Simulation summary

| Formula | Space group | System | Theory | Calculated E_g [eV] | lab value |
|---|---|---|---|---|---|
| MgTlAsCl6 | P312 | cell parameters taken from MgTlSbCl6 | HSE06 | 4.16 | - |
| Sr2PbO4 | P21/m | - | revPBE0 | 3.95 | Sr2PbO4 (orthorhombic Pbam): band gap = 1.75 eV (powder, 300 K, UV-Vis diffuse reflectance) |
| KMg2Cd2P3 | R-3m | cell parameters taken from KMg2Cd2As3 | PBEsol | 0.47 | - |
| La2Ni2Sn | Immm | cell parameters taken from La2Pd2Sn | HISS+SOC | 0.00 | - |
| Ag4Pd4Ge | I4/mmm | - | HSE06 | 0.00 | - |
| Ca4CoCuAg2N2 | I4/mmm | - | HSE06 | 0.00 | - |
| ZrNi2Al | P63/mmc | - | HSE06 | 0.00 | ZrNi2Al (Heusler, Fm-3m): band gap = 0 eV (a metal, no gap) |
| WRu2Cu | P4/mmm | cell parameters taken from WPt2Cu | HSE06 | 0.00 | - |
| ordered Sn0.375Si0.125Ge0.5 | R3m | - | vdW-DF-cx | 0.00 | - |
| LiInTe2 | P-3m1 | -1.5% strain applied along the [11-20] axis | HSE06 | 0.65 | unstrained LiInTe2 (tetragonal, I-42d): band gap = 1.5 eV (direct) |
| rock-salt MgSe | Fm-3m | +4.5% biaxial strain in the (110) plane | SCAN | 1.98 | unstrained MgSe (zincblende, F-43m): band gap = 4.0 eV |
| Cs2MgSnTe4 | I-42m | - | HSE06 | 1.93 | - |